Relaxed structures from a DFT study of W on Al's site in AlSb (F-43m)

They can include metastable forms and reference structures, such as a clean host or a free molecule. Learned potentials proposed many of the starting structures, and made any amorphous part.

A periodic cell (Al26Sb27W, charge -1, net moment 2 μB), relaxed in HSE06:
54
Lattice="9.2372 0 -9.2372 0 9.2372 -9.2372 9.2372 9.2372 0" pbc="T T T"
Sb 17.038 16.966 -17.034
Sb 13.861 13.874 -16.939
Sb 10.858 10.795 -16.834
Al 9.246 12.317 -15.37
Al 15.39 12.324 -15.395
Al 12.324 15.4 -15.387
Al 18.466 15.41 -15.416
Al 15.44 18.417 -15.441
Sb 10.777 7.69 -13.85
Sb 7.688 10.766 -13.869
Sb 13.854 10.785 -13.857
Sb 16.938 13.869 -13.861
Sb 13.857 16.964 -13.855
Sb 10.776 13.875 -13.845
Al 12.309 6.145 -12.305
Al 9.236 9.239 -12.321
Al 6.157 12.296 -12.319
Al 12.319 12.323 -12.317
Al 9.243 15.41 -12.297
Al 15.387 15.397 -12.322
Al 12.268 18.417 -12.273
Sb 16.88 10.752 -10.855
Sb 10.775 4.597 -10.769
Sb 7.698 7.697 -10.774
Sb 13.854 7.689 -10.774
Sb 4.604 10.768 -10.789
Sb 10.778 10.778 -10.775
Sb 7.689 13.855 -10.787
Sb 13.854 13.866 -10.769
Sb 10.665 16.969 -10.684
Al 15.391 12.294 -9.257
Al 12.284 15.411 -9.255
W 9.254 0.179 -9.218
Al 9.237 6.146 -9.235
Al 6.148 9.238 -9.24
Al 12.326 9.24 -9.233
Al 3.096 12.306 -9.22
Al 9.236 12.326 -9.237
Al 6.186 15.41 -9.223
Sb 7.7 4.594 -7.704
Sb 4.618 7.686 -7.702
Sb 10.777 7.698 -7.699
Sb 7.694 10.778 -7.698
Sb 13.87 10.771 -7.685
Sb 10.783 13.856 -7.689
Al 6.164 6.144 -6.17
Al 9.237 9.239 -6.151
Al 12.315 12.299 -6.156
Al 3.113 9.217 -6.124
Sb 4.618 4.611 -4.619
Sb 7.693 7.691 -4.624
Sb 10.785 10.769 -4.606
Al 6.122 9.222 -3.113
Al 9.228 12.307 -3.091

A periodic cell (Al26Sb27W, charge -1, net moment 4 μB), relaxed in HSE06 with forces of up to 0.10 eV/Å left:
54
Lattice="9.2372 0 -9.2372 0 9.2372 -9.2372 9.2372 9.2372 0" pbc="T T T"
Al 12.315 12.325 -18.442
Sb 16.977 16.892 -16.963
Sb 10.832 10.819 -16.871
Sb 13.859 13.868 -16.934
Al 12.321 9.254 -15.387
Al 9.266 12.328 -15.391
Al 15.386 12.32 -15.386
Al 12.325 15.396 -15.386
Al 15.435 18.457 -15.431
Sb 10.782 7.693 -13.862
Sb 7.705 10.778 -13.866
Sb 13.857 10.774 -13.854
Sb 10.779 13.867 -13.852
Sb 16.934 13.867 -13.856
Sb 13.856 16.971 -13.855
Al 12.314 6.154 -12.31
Al 9.24 9.231 -12.322
Al 15.393 9.253 -12.321
Al 6.159 12.298 -12.312
Al 12.325 12.32 -12.323
Al 18.448 12.327 -12.318
Al 9.244 15.391 -12.312
Al 15.386 15.395 -12.324
Al 12.277 18.458 -12.279
Sb 10.778 4.608 -10.776
Sb 7.695 7.696 -10.777
Sb 13.867 7.694 -10.779
Sb 4.602 10.777 -10.769
Sb 10.781 10.778 -10.78
Sb 16.885 10.815 -10.837
Sb 7.693 13.855 -10.78
Sb 13.854 13.867 -10.774
Sb 10.738 16.893 -10.744
Al 15.399 12.322 -9.267
W 9.24 0.081 -9.233
Al 9.237 6.147 -9.237
Al 6.148 9.231 -9.233
Al 12.325 9.231 -9.241
Al 9.236 12.318 -9.237
Al 6.168 15.394 -9.226
Al 12.307 15.392 -9.244
Sb 7.696 4.608 -7.697
Sb 4.607 7.693 -7.693
Sb 10.779 7.695 -7.696
Sb 7.692 10.777 -7.694
Sb 13.873 10.775 -7.706
Sb 10.781 13.851 -7.694
Al 6.161 6.154 -6.163
Al 9.233 9.231 -6.152
Al 12.315 12.296 -6.161
Al 9.233 15.388 -6.159
Sb 4.618 4.607 -4.619
Sb 7.693 7.694 -4.611
Sb 10.768 10.777 -4.607

A periodic cell (Al26Sb27W, charge +1, net moment 2 μB), relaxed in DD-RSH-CAM:
54
Lattice="9.2372 0 -9.2372 0 9.2372 -9.2372 9.2372 9.2372 0" pbc="T T T"
Sb 10.748 10.763 -16.97
Sb 13.847 13.847 -16.933
Sb 16.897 16.91 -16.897
Sb 13.854 10.794 -13.855
Sb 10.778 13.846 -13.865
Sb 13.855 16.932 -13.856
Sb 10.783 7.711 -13.848
Sb 7.707 10.783 -13.839
Sb 16.933 13.851 -13.847
Al 6.165 6.162 -12.307
Al 9.241 9.236 -12.306
Al 12.312 12.316 -12.311
Sb 10.776 4.641 -10.776
Sb 7.699 7.702 -10.776
Sb 13.848 7.709 -10.781
Sb 4.639 10.783 -10.767
Sb 10.778 10.783 -10.778
Sb 16.957 10.776 -10.751
Sb 13.866 13.847 -10.775
Sb 7.702 13.85 -10.773
Sb 10.817 16.911 -10.807
Al 6.155 3.089 -9.196
Al 3.11 6.139 -9.197
Al 9.236 6.169 -9.236
Al 6.169 9.235 -9.232
Al 12.306 9.235 -9.24
Al 9.239 12.309 -9.236
W 9.228 18.387 -9.244
Sb 7.7 4.639 -7.694
Sb 4.628 7.71 -7.689
Sb 10.777 7.701 -7.697
Sb 7.697 10.784 -7.695
Sb 13.837 10.78 -7.701
Sb 10.774 13.851 -7.698
Al 3.078 3.086 -6.154
Al 9.21 3.084 -6.159
Al 12.309 6.159 -6.165
Al 3.085 9.236 -6.153
Al 9.233 9.234 -6.167
Al 6.162 12.317 -6.16
Al 6.135 0.053 -6.132
Al 0.035 6.141 -6.129
Al 6.156 6.164 -6.15
Sb 4.62 4.624 -4.619
Sb 7.696 7.709 -4.62
Sb 10.769 10.779 -4.633
Al 3.105 0.054 -3.099
Al 0.033 3.091 -3.081
Al 6.159 3.088 -3.08
Al 9.21 6.137 -3.105
Al 3.084 6.162 -3.085
Al 6.15 9.235 -3.086
Al 3.08 3.088 -0.034
Al 6.13 6.137 -0.034

A periodic cell (Al26Sb27W, charge -1), relaxed in DD-RSH-CAM:
54
Lattice="9.2372 0 -9.2372 0 9.2372 -9.2372 9.2372 9.2372 0" pbc="T T T"
Al 12.317 12.321 -18.456
Al 15.418 15.402 -18.451
Sb 16.986 16.962 -16.967
Sb 10.782 10.775 -16.927
Sb 13.863 13.864 -16.933
Al 9.232 6.165 -15.399
Al 6.185 9.224 -15.409
Al 12.329 9.263 -15.381
Al 9.255 12.321 -15.395
Al 15.406 12.332 -15.386
Al 12.33 15.401 -15.382
Sb 10.785 7.704 -13.857
Sb 7.701 10.79 -13.858
Sb 13.868 10.801 -13.844
Sb 10.779 13.864 -13.849
Sb 16.952 13.866 -13.843
Sb 13.861 16.97 -13.849
Al 9.233 3.078 -12.301
Al 6.155 6.164 -12.318
Al 12.323 6.175 -12.305
Al 3.066 9.224 -12.288
Al 9.24 9.242 -12.322
Al 15.405 9.263 -12.305
Al 6.166 12.316 -12.308
Al 12.324 12.33 -12.307
Al 9.262 15.401 -12.295
Sb 10.787 4.631 -10.775
Sb 7.7 7.705 -10.774
Sb 13.875 7.704 -10.767
Sb 4.617 10.789 -10.771
Sb 10.782 10.781 -10.772
Sb 16.958 10.764 -10.755
Sb 7.703 13.86 -10.772
Sb 13.866 13.864 -10.76
Sb 10.744 16.961 -10.727
W 9.251 0.028 -9.223
Al 6.171 3.076 -9.241
Al 9.24 6.16 -9.232
Al 6.153 9.242 -9.232
Al 12.332 9.242 -9.23
Al 9.245 12.324 -9.228
Al 12.311 15.402 -9.24
Sb 7.698 4.629 -7.687
Sb 4.616 7.705 -7.688
Sb 10.784 7.704 -7.69
Sb 7.703 10.781 -7.69
Sb 13.869 10.785 -7.688
Sb 10.789 13.86 -7.683
Al 6.168 6.175 -6.151
Al 3.087 3.076 -6.149
Al 9.245 9.241 -6.14
Sb 4.626 4.63 -4.611
Sb 7.706 7.704 -4.598
Sb 10.786 10.786 -4.603

A periodic cell (Al26Sb27W, charge -1, net moment 4 μB), relaxed in DD-RSH-CAM:
54
Lattice="9.2372 0 -9.2372 0 9.2372 -9.2372 9.2372 9.2372 0" pbc="T T T"
Al 12.313 12.333 -18.441
Sb 10.819 10.822 -16.885
Sb 13.861 13.865 -16.93
Sb 16.969 16.881 -16.943
Al 6.2 9.227 -15.42
Al 12.316 9.273 -15.392
Al 9.269 12.335 -15.395
Al 15.391 12.325 -15.375
Al 12.33 15.397 -15.382
Sb 10.785 7.708 -13.861
Sb 7.711 10.791 -13.864
Sb 10.784 13.865 -13.851
Sb 13.864 10.771 -13.847
Sb 16.943 13.867 -13.844
Sb 13.862 16.97 -13.849
Al 9.223 3.099 -12.302
Al 6.157 6.162 -12.315
Al 12.324 6.18 -12.303
Al 3.052 9.228 -12.275
Al 9.245 9.244 -12.319
Al 15.413 9.271 -12.301
Al 6.163 12.309 -12.31
Al 12.335 12.324 -12.32
Al 9.254 15.388 -12.309
Sb 10.787 4.63 -10.77
Sb 7.7 7.708 -10.773
Sb 13.883 7.709 -10.766
Sb 4.608 10.789 -10.762
Sb 10.788 10.788 -10.774
Sb 16.909 10.824 -10.81
Sb 7.699 13.858 -10.775
Sb 13.866 13.867 -10.766
Sb 10.762 16.882 -10.748
Al 6.175 3.095 -9.253
W 9.244 0.036 -9.23
Al 3.085 6.154 -9.233
Al 9.243 6.164 -9.23
Al 6.155 9.244 -9.227
Al 12.333 9.243 -9.232
Al 9.245 12.325 -9.229
Al 6.17 15.391 -9.219
Sb 7.702 4.63 -7.688
Sb 4.61 7.71 -7.688
Sb 10.787 7.707 -7.687
Sb 7.7 10.788 -7.685
Sb 13.881 10.787 -7.698
Sb 10.792 13.855 -7.681
Al 6.169 6.18 -6.151
Al 3.091 3.069 -6.147
Al 0.003 6.151 -6.146
Al 9.242 9.243 -6.141
Sb 4.626 4.631 -4.611
Sb 7.708 7.708 -4.593
Sb 10.776 10.789 -4.594

A periodic cell (Al26Sb27W, charge -2, net moment 1 μB), relaxed in DD-RSH-CAM:
54
Lattice="9.2372 0 -9.2372 0 9.2372 -9.2372 9.2372 9.2372 0" pbc="T T T"
Al 12.333 12.316 -18.438
Al 15.441 15.427 -18.432
Sb 17.051 17.008 -17.046
Sb 13.87 13.881 -16.934
Sb 10.859 10.797 -16.842
Al 9.268 12.319 -15.373
Al 15.392 12.334 -15.378
Al 12.34 15.401 -15.373
Al 18.438 15.422 -15.43
Al 15.451 18.42 -15.441
Sb 10.774 7.687 -13.856
Sb 7.692 10.778 -13.863
Sb 13.863 10.782 -13.847
Sb 10.781 13.88 -13.843
Sb 16.951 13.873 -13.849
Sb 13.865 16.986 -13.847
Al 12.313 6.162 -12.298
Al 9.242 9.242 -12.322
Al 15.391 9.243 -12.323
Al 6.166 12.307 -12.306
Al 12.333 12.334 -12.318
Al 18.443 12.295 -12.306
Al 9.278 15.422 -12.276
Al 15.387 15.398 -12.322
Al 12.269 18.42 -12.261
Sb 10.781 4.603 -10.772
Sb 7.7 7.7 -10.772
Sb 13.872 7.695 -10.765
Sb 16.925 10.722 -10.795
Sb 4.607 10.778 -10.78
Sb 10.786 10.786 -10.774
Sb 7.696 13.871 -10.778
Sb 13.862 13.872 -10.756
Sb 10.659 17.006 -10.668
Al 15.41 12.292 -9.271
Al 12.277 15.425 -9.274
W 9.286 0.169 -9.191
Al 9.244 6.147 -9.23
Al 6.149 9.242 -9.231
Al 12.337 9.244 -9.229
Al 9.243 12.337 -9.231
Sb 7.701 4.603 -7.694
Sb 4.615 7.687 -7.7
Sb 10.786 7.7 -7.688
Sb 7.699 10.786 -7.688
Sb 13.88 10.782 -7.683
Sb 10.789 13.871 -7.684
Al 6.173 6.161 -6.163
Al 12.318 12.308 -6.157
Al 3.107 9.226 -6.128
Al 9.245 9.244 -6.138
Sb 4.622 4.622 -4.613
Sb 7.708 7.693 -4.605
Sb 10.793 10.782 -4.596

A periodic cell (Al26Sb27W, charge +3), relaxed in DD-RSH-CAM with forces of up to 0.11 eV/Å left:
54
Lattice="9.2372 0 -9.2372 0 9.2372 -9.2372 9.2372 9.2372 0" pbc="T T T"
Sb 10.69 10.716 -17.036
Sb 13.856 13.86 -16.904
Sb 16.916 16.942 -16.909
Sb 13.858 10.839 -13.853
Sb 10.808 13.861 -13.855
Sb 16.911 13.86 -13.851
Sb 13.856 16.914 -13.854
Sb 10.779 7.709 -13.832
Sb 7.715 10.765 -13.825
Al 6.175 6.178 -12.297
Al 9.245 9.228 -12.288
Al 12.295 12.31 -12.289
Sb 10.769 4.653 -10.77
Sb 7.702 7.706 -10.77
Sb 13.834 7.706 -10.78
Sb 4.651 10.766 -10.761
Sb 10.774 10.772 -10.774
Sb 7.709 13.828 -10.767
Sb 13.859 13.86 -10.799
Sb 10.81 16.944 -10.787
Sb 17.001 10.749 -10.699
Al 6.107 3.136 -9.154
Al 3.128 6.116 -9.154
Al 9.236 6.185 -9.237
Al 6.185 9.229 -9.228
Al 12.288 9.224 -9.248
Al 9.236 12.282 -9.239
W 9.223 18.383 -9.249
Sb 7.706 4.652 -7.703
Sb 4.643 7.71 -7.693
Sb 10.771 7.703 -7.703
Sb 7.701 10.773 -7.699
Sb 13.821 10.761 -7.714
Sb 10.762 13.825 -7.709
Al 3.084 3.09 -6.151
Al 12.3 6.181 -6.174
Al 9.227 9.225 -6.185
Al 6.184 12.31 -6.178
Al 6.105 0.088 -6.104
Al 9.165 3.14 -6.105
Al 0.075 6.117 -6.109
Al 6.143 6.151 -6.138
Al 3.128 9.192 -6.107
Sb 10.758 10.763 -4.651
Sb 4.617 4.61 -4.62
Sb 7.695 7.706 -4.639
Al 3.132 0.09 -3.132
Al 0.076 3.133 -3.126
Al 6.152 3.095 -3.087
Al 9.17 6.122 -3.12
Al 3.096 6.151 -3.095
Al 6.116 9.192 -3.121
Al 3.134 3.143 -0.079
Al 6.115 6.12 -0.073

A periodic cell (Al26Sb27W, charge +3, net moment 2 μB), relaxed in DD-RSH-CAM with forces of up to 0.12 eV/Å left:
54
Lattice="9.2372 0 -9.2372 0 9.2372 -9.2372 9.2372 9.2372 0" pbc="T T T"
Sb 10.763 10.779 -16.959
Sb 13.848 13.828 -16.939
Sb 16.893 16.909 -16.907
Al 12.322 9.249 -15.384
Al 15.4 12.331 -15.402
Sb 10.774 7.693 -13.852
Sb 13.854 10.777 -13.857
Sb 10.784 13.835 -13.854
Sb 16.932 13.837 -13.854
Sb 13.858 16.923 -13.854
Sb 7.694 10.771 -13.845
Al 6.157 6.161 -12.316
Al 12.319 6.183 -12.321
Al 9.228 9.259 -12.31
Al 15.386 9.251 -12.328
Al 12.315 12.331 -12.304
Sb 10.776 4.632 -10.785
Sb 7.69 7.676 -10.778
Sb 13.853 7.691 -10.778
Sb 4.631 10.777 -10.786
Sb 10.775 10.754 -10.772
Sb 16.938 10.792 -10.764
Sb 7.702 13.837 -10.777
Sb 13.864 13.834 -10.768
Sb 10.826 16.915 -10.795
Al 6.154 3.099 -9.193
Al 3.107 6.139 -9.203
Al 9.236 6.182 -9.237
Al 6.157 9.263 -9.245
Al 12.318 9.26 -9.227
Al 9.238 12.331 -9.236
W 9.226 18.409 -9.246
Sb 7.699 4.63 -7.688
Sb 4.625 7.694 -7.694
Sb 10.784 7.674 -7.694
Sb 7.701 10.755 -7.699
Sb 13.844 10.774 -7.687
Sb 10.774 13.838 -7.695
Al 3.076 3.095 -6.155
Al 6.157 6.182 -6.151
Al 12.32 6.164 -6.155
Al 9.246 9.258 -6.16
Al 6.133 0.034 -6.133
Al 9.206 3.105 -6.141
Al 0.025 6.145 -6.137
Sb 4.617 4.615 -4.62
Sb 7.703 7.69 -4.618
Sb 10.781 10.77 -4.628
Al 3.107 0.034 -3.103
Al 0.035 3.101 -3.094
Al 6.16 3.103 -3.084
Al 9.22 6.15 -3.093
Al 3.08 3.102 -0.04
Al 6.131 6.14 -0.025

A periodic cell (Al26Sb27W, charge -3), relaxed in DD-RSH-CAM:
54
Lattice="9.2372 0 -9.2372 0 9.2372 -9.2372 9.2372 9.2372 0" pbc="T T T"
Al 15.467 15.455 -18.407
W 9.46 9.547 -18.258
Sb 17.122 17.081 -17.132
Sb 13.874 13.893 -16.941
Sb 11.015 10.939 -16.685
Al 18.382 15.43 -15.469
Al 15.468 18.384 -15.481
Al 15.369 12.321 -15.383
Al 12.333 15.392 -15.38
Sb 10.741 7.651 -13.861
Sb 7.672 10.767 -13.877
Sb 13.853 10.754 -13.855
Sb 16.944 13.852 -13.852
Sb 13.859 16.989 -13.855
Sb 10.773 13.889 -13.842
Al 12.311 6.163 -12.303
Al 9.232 9.237 -12.332
Al 15.419 9.286 -12.295
Al 6.162 12.299 -12.308
Al 12.325 12.321 -12.341
Al 18.398 12.253 -12.281
Al 9.303 15.449 -12.254
Al 15.37 15.377 -12.337
Al 12.233 18.384 -12.249
Sb 10.768 4.598 -10.797
Sb 7.688 7.688 -10.784
Sb 13.89 7.693 -10.773
Sb 4.593 10.766 -10.796
Sb 10.775 10.78 -10.778
Sb 7.684 13.892 -10.79
Sb 13.855 13.852 -10.761
Sb 17.024 10.611 -10.698
Sb 10.573 17.08 -10.605
Al 15.435 12.249 -9.319
Al 12.235 15.435 -9.33
Al 9.235 6.136 -9.237
Al 6.14 9.236 -9.239
Al 12.345 9.239 -9.237
Al 3.111 12.341 -9.237
Al 9.231 12.35 -9.242
Sb 7.672 4.596 -7.708
Sb 4.608 7.651 -7.732
Sb 10.776 7.7 -7.698
Sb 7.695 10.781 -7.697
Sb 13.886 10.783 -7.688
Sb 10.781 13.883 -7.693
Al 6.168 6.162 -6.167
Al 12.302 12.303 -6.173
Al 9.226 3.103 -6.124
Al 3.102 9.143 -6.131
Al 9.235 9.237 -6.129
Sb 4.615 4.613 -4.622
Sb 7.699 7.69 -4.585
Sb 10.786 10.781 -4.59

A periodic cell (Al26Sb27W, charge -1, net moment 2 μB), relaxed in DD-RSH-CAM:
54
Lattice="9.2372 0 -9.2372 0 9.2372 -9.2372 9.2372 9.2372 0" pbc="T T T"
Sb 17.042 16.966 -17.04
Sb 13.859 13.874 -16.938
Sb 10.866 10.797 -16.826
Al 9.246 12.316 -15.369
Al 15.391 12.324 -15.395
Al 12.324 15.401 -15.386
Al 18.465 15.41 -15.417
Al 15.443 18.414 -15.444
Sb 10.776 7.689 -13.85
Sb 7.686 10.765 -13.87
Sb 13.853 10.788 -13.857
Sb 16.937 13.869 -13.86
Sb 13.857 16.967 -13.855
Sb 10.777 13.876 -13.846
Al 12.309 6.145 -12.305
Al 9.235 9.239 -12.321
Al 6.157 12.296 -12.319
Al 12.318 12.323 -12.317
Al 9.244 15.409 -12.297
Al 15.387 15.399 -12.323
Al 12.265 18.414 -12.27
Sb 16.874 10.752 -10.86
Sb 10.775 4.597 -10.769
Sb 7.698 7.697 -10.775
Sb 13.855 7.688 -10.773
Sb 4.603 10.767 -10.791
Sb 10.777 10.778 -10.775
Sb 7.688 13.855 -10.787
Sb 13.855 13.866 -10.769
Sb 10.66 16.968 -10.679
Al 15.391 12.293 -9.256
Al 12.284 15.41 -9.255
W 9.255 0.189 -9.218
Al 9.237 6.146 -9.235
Al 6.148 9.238 -9.24
Al 12.326 9.24 -9.233
Al 3.097 12.306 -9.221
Al 9.235 12.327 -9.237
Al 6.185 15.408 -9.222
Sb 7.7 4.594 -7.704
Sb 4.618 7.685 -7.703
Sb 10.776 7.699 -7.699
Sb 7.695 10.778 -7.698
Sb 13.87 10.771 -7.684
Sb 10.783 13.856 -7.689
Al 6.165 6.144 -6.17
Al 9.238 9.239 -6.151
Al 12.316 12.299 -6.156
Al 3.117 9.215 -6.121
Sb 4.618 4.612 -4.619
Sb 7.694 7.69 -4.624
Sb 10.786 10.768 -4.605
Al 6.118 9.22 -3.118
Al 9.228 12.306 -3.091

A periodic cell (Al26Sb27W, charge -1, net moment 4 μB), relaxed in DD-RSH-CAM with forces of up to 0.11 eV/Å left:
54
Lattice="9.2372 0 -9.2372 0 9.2372 -9.2372 9.2372 9.2372 0" pbc="T T T"
Al 12.317 12.325 -18.44
Sb 16.978 16.892 -16.964
Sb 10.838 10.823 -16.865
Sb 13.86 13.87 -16.934
Al 12.323 9.253 -15.385
Al 9.268 12.329 -15.389
Al 15.387 12.32 -15.386
Al 12.325 15.396 -15.386
Al 15.437 18.457 -15.432
Sb 10.782 7.692 -13.861
Sb 7.705 10.778 -13.867
Sb 13.857 10.775 -13.854
Sb 10.779 13.869 -13.851
Sb 16.933 13.868 -13.857
Sb 13.856 16.972 -13.855
Al 12.313 6.152 -12.309
Al 9.241 9.231 -12.323
Al 15.391 9.252 -12.323
Al 6.158 12.297 -12.313
Al 12.325 12.32 -12.323
Al 18.446 12.327 -12.32
Al 9.244 15.391 -12.311
Al 15.386 15.396 -12.324
Al 12.275 18.457 -12.278
Sb 10.777 4.606 -10.775
Sb 7.695 7.696 -10.777
Sb 13.867 7.693 -10.78
Sb 4.602 10.777 -10.769
Sb 10.781 10.777 -10.78
Sb 16.88 10.818 -10.842
Sb 7.692 13.854 -10.781
Sb 13.854 13.868 -10.774
Sb 10.737 16.893 -10.742
Al 15.397 12.322 -9.269
W 9.241 0.09 -9.233
Al 9.237 6.146 -9.237
Al 6.148 9.231 -9.233
Al 12.325 9.231 -9.241
Al 9.236 12.317 -9.238
Al 6.169 15.395 -9.227
Al 12.307 15.391 -9.244
Sb 7.697 4.605 -7.698
Sb 4.607 7.693 -7.693
Sb 10.778 7.695 -7.697
Sb 7.692 10.777 -7.694
Sb 13.873 10.775 -7.706
Sb 10.781 13.85 -7.693
Al 6.162 6.152 -6.164
Al 9.232 9.23 -6.152
Al 12.316 12.294 -6.161
Al 9.233 15.388 -6.16
Sb 4.618 4.607 -4.619
Sb 7.692 7.693 -4.611
Sb 10.768 10.776 -4.606

A periodic cell (Al26Sb27W, charge -2, net moment 3 μB), relaxed in DD-RSH-CAM:
54
Lattice="9.2372 0 -9.2372 0 9.2372 -9.2372 9.2372 9.2372 0" pbc="T T T"
Al 12.329 12.338 -18.441
Sb 17.089 16.905 -17.06
Sb 10.844 10.858 -16.853
Sb 13.863 13.885 -16.917
Al 15.495 18.384 -15.477
Al 12.318 9.258 -15.391
Al 9.266 12.345 -15.374
Al 15.389 12.326 -15.374
Al 12.349 15.419 -15.363
Sb 10.777 7.691 -13.869
Sb 7.7 10.775 -13.887
Sb 13.862 10.767 -13.848
Sb 10.797 13.887 -13.845
Sb 16.931 13.889 -13.849
Sb 13.862 17.025 -13.849
Al 9.225 3.109 -12.322
Al 12.325 6.178 -12.3
Al 9.242 9.243 -12.332
Al 15.411 9.261 -12.302
Al 6.151 12.275 -12.321
Al 12.338 12.327 -12.32
Al 9.265 15.381 -12.275
Al 15.376 15.421 -12.334
Al 12.23 18.385 -12.221
Sb 10.785 4.631 -10.768
Sb 7.696 7.711 -10.777
Sb 13.895 7.694 -10.757
Sb 4.583 10.774 -10.776
Sb 10.792 10.778 -10.777
Sb 16.888 10.857 -10.839
Sb 7.687 13.832 -10.787
Sb 13.864 13.887 -10.776
Sb 10.641 16.907 -10.631
Al 6.16 3.101 -9.253
W 9.245 0.182 -9.227
Al 9.246 6.174 -9.228
Al 6.139 9.243 -9.233
Al 12.35 9.245 -9.228
Al 9.243 12.318 -9.231
Al 6.206 15.382 -9.203
Al 12.284 15.382 -9.25
Sb 7.704 4.631 -7.691
Sb 4.6 7.691 -7.7
Sb 10.794 7.716 -7.68
Sb 7.695 10.778 -7.684
Sb 13.906 10.773 -7.683
Sb 10.802 13.827 -7.672
Al 6.168 6.177 -6.153
Al 9.23 15.379 -6.182
Al 3.102 3.037 -6.137
Al 9.244 9.245 -6.126
Sb 4.626 4.623 -4.61
Sb 7.714 7.693 -4.584
Sb 10.789 10.775 -4.572

A periodic cell (Al26Sb27W, charge -2, net moment 3 μB), relaxed in HSE06:
54
Lattice="9.2372 0 -9.2372 0 9.2372 -9.2372 9.2372 9.2372 0" pbc="T T T"
Al 12.329 12.338 -18.441
Sb 17.089 16.905 -17.06
Sb 10.844 10.858 -16.853
Sb 13.863 13.885 -16.917
Al 15.495 18.384 -15.477
Al 12.318 9.258 -15.391
Al 9.266 12.345 -15.374
Al 15.389 12.326 -15.374
Al 12.349 15.419 -15.363
Sb 10.777 7.691 -13.869
Sb 7.7 10.775 -13.887
Sb 13.862 10.767 -13.848
Sb 10.797 13.887 -13.845
Sb 16.931 13.889 -13.849
Sb 13.862 17.025 -13.849
Al 9.225 3.109 -12.322
Al 12.325 6.178 -12.3
Al 9.242 9.243 -12.332
Al 15.411 9.261 -12.302
Al 6.151 12.275 -12.321
Al 12.338 12.327 -12.32
Al 9.265 15.381 -12.275
Al 15.376 15.421 -12.334
Al 12.23 18.385 -12.221
Sb 10.785 4.631 -10.768
Sb 7.696 7.711 -10.777
Sb 13.895 7.694 -10.757
Sb 4.583 10.774 -10.776
Sb 10.792 10.778 -10.777
Sb 16.888 10.857 -10.839
Sb 7.687 13.832 -10.787
Sb 13.864 13.887 -10.776
Sb 10.641 16.907 -10.631
Al 6.16 3.101 -9.253
W 9.245 0.182 -9.227
Al 9.246 6.174 -9.228
Al 6.139 9.243 -9.233
Al 12.35 9.245 -9.228
Al 9.243 12.318 -9.231
Al 6.206 15.382 -9.203
Al 12.284 15.382 -9.25
Sb 7.704 4.631 -7.691
Sb 4.6 7.691 -7.7
Sb 10.794 7.716 -7.68
Sb 7.695 10.778 -7.684
Sb 13.906 10.773 -7.683
Sb 10.802 13.827 -7.672
Al 6.168 6.177 -6.153
Al 9.23 15.379 -6.182
Al 3.102 3.037 -6.137
Al 9.244 9.245 -6.126
Sb 4.626 4.623 -4.61
Sb 7.714 7.693 -4.584
Sb 10.789 10.775 -4.572

A periodic cell (Al26Sb27W, net moment 3 μB), relaxed in HSE06:
54
Lattice="9.2372 0 -9.2372 0 9.2372 -9.2372 9.2372 9.2372 0" pbc="T T T"
Sb 10.847 10.746 -16.858
Sb 13.855 13.851 -16.937
Sb 16.935 16.946 -16.95
Al 9.237 6.168 -15.39
Al 9.248 12.304 -15.39
Al 12.309 15.381 -15.399
Sb 13.851 10.783 -13.856
Sb 10.772 13.853 -13.853
Sb 16.937 13.851 -13.858
Sb 13.855 16.928 -13.857
Sb 10.774 7.697 -13.844
Sb 7.701 10.785 -13.847
Al 12.304 6.146 -12.306
Al 9.236 9.238 -12.309
Al 12.313 12.312 -12.317
Al 15.398 15.382 -12.31
Sb 10.767 4.595 -10.768
Sb 7.699 7.693 -10.776
Sb 13.841 7.696 -10.777
Sb 16.873 10.716 -10.841
Sb 4.627 10.784 -10.772
Sb 10.77 10.786 -10.772
Sb 7.696 13.873 -10.779
Sb 13.852 13.851 -10.77
Sb 10.76 16.949 -10.776
W 9.245 0.061 -9.227
Al 9.237 6.147 -9.237
Al 3.08 6.172 -9.234
Al 15.383 6.162 -9.241
Al 6.166 9.237 -9.237
Al 12.309 9.237 -9.238
Al 3.08 12.301 -9.227
Al 9.236 12.332 -9.238
Al 15.399 12.296 -9.245
Sb 7.707 4.596 -7.705
Sb 4.63 7.699 -7.699
Sb 10.775 7.694 -7.7
Sb 7.703 10.786 -7.702
Sb 13.845 10.786 -7.701
Sb 10.776 13.872 -7.696
Al 6.151 0.026 -6.152
Al 3.077 3.093 -6.159
Al 6.17 6.149 -6.17
Al 9.237 9.237 -6.165
Al 6.155 12.309 -6.158
Al 3.118 9.211 -6.117
Sb 4.62 4.632 -4.62
Sb 7.698 7.697 -4.63
Sb 10.773 10.784 -4.628
Al 3.085 0.026 -3.085
Al 6.159 3.091 -3.077
Al 9.235 6.165 -3.088
Al 6.112 9.21 -3.124
Al 9.228 12.297 -3.077
